First-principles data

We ran HSE06 hybrid DFT on Ag₂SnCdCl₆ (R3) and found that its calculated band gap is 3.6 eV. We ran PET-OMat-S (machine-learned potential) on Y₃Ru₂In (P4/mmm) and found that its elastic constant C44 is 35.51 GPa, its Poisson's ratio (Hill average) is 0.299, its longitudinal speed of sound in a polycrystal is 4.288 km/s, its transverse speed of sound in a polycrystal is 2.296 km/s and its elastic Debye temperature is 271.7 K. When Sn2GeSi (Fmm2) is calculated with GFN1-xTB (tight binding) (remark: doubtful: it relaxed to a cell whose proportions differ from the given one's by over 8%), the volume is 28 Å³ per atom. We ran DFT-LDA on YAgSn₂S₄ (P2/m) (-1% [001] uniaxial strain) and found that its calculated band gap is 0.3 eV. When full-Heusler MnFe₂Si (+0.75% [001] uniaxial strain) is calculated with PET-OMat-S (machine-learned potential) (remark: without LO-TO splitting), the highest zone-center phonon frequency is 339 cm⁻¹. When HfV₂Se₄ (Imma) is calculated with r2SCAN meta-GGA, the largest spin moment on one atom is 2.459 μB. When Ir₂RhCu (P4mm) is calculated with DFT (PBEsol), the elastic constant C13 is 214.5 GPa, the elastic constant C33 is 362.1 GPa, the elastic constant C44 is 186.4 GPa, the Drude plasma energy (mean over directions) is 6.454 eV, the Drude plasma energy (in the basal plane) is 6.785 eV and the Drude plasma energy (along c) is 5.734 eV. When LaLu2In (P4/mmm) is calculated with DFT (PBEsol), the density of states within about 0.2 eV of the Fermi level is 0.905 states/eV per atom and the mean Fermi velocity is 3.225 10⁵ m/s. We ran HSE06 hybrid DFT on Ti₃Cu₂ (I4/mmm) (under 8 GPa pressure) and found that its volume is 14 Å³ per atom. We ran r2SCAN meta-GGA on Zr2CuZn (P4/mmm) (on the lattice of Zr2AuZn) and found that its lowest optical phonon at the zone centre (negative if imaginary) is 88.54 cm⁻¹. When Zr₂AuCu (P4/mmm) is calculated with PET-OMat-S (machine-learned potential) (remark: doubtful: it relaxed to a cell whose proportions differ from the given one's by over 8%), the lowest optical phonon at the zone centre (negative if imaginary) is 76.98 cm⁻¹. We ran r2SCAN meta-GGA on Ni3Ge (P63/mmc) (+2.4% uniaxial strain along [1-100], other dimensions held) and found that its lowest optical phonon at the zone centre (negative if imaginary) is 25.37 cm⁻¹. When 2H-AgAlO₂ (+2% [0001] uniaxial strain) is calculated with PBEsol+D3(BJ), the lowest optical phonon at the zone centre (negative if imaginary) is 56.73 cm⁻¹, the mean electronic relative permittivity is 6.147, the long-wavelength refractive index (mean over directions) is 2.479 and the birefringence (extraordinary less ordinary index) is -0.127. In the lab, unstrained VS2 (P-3m1) shows a highest zone-centre phonon of 390 cm⁻¹ (powder, 5 K, far-infrared absorption in a CsI pellet). We ran rVV10 on VS₂ (R3m) (-3.6% [11̄00] uniaxial strain) (remark: without LO-TO splitting) and found that its highest zone-center phonon frequency is 404 cm⁻¹. When BN (P6₃/mmc) (initialized in the NiAs-type phase) is calculated with GFN1-xTB (tight binding), the energy relative to the P63/mmc structure is 1863 meV/atom. When PdCd₃ (Fmmm) is calculated with PET-MAD-S 1.6 (machine-learned potential), the highest zone-centre vibration of the computed cell is 169.1 cm⁻¹.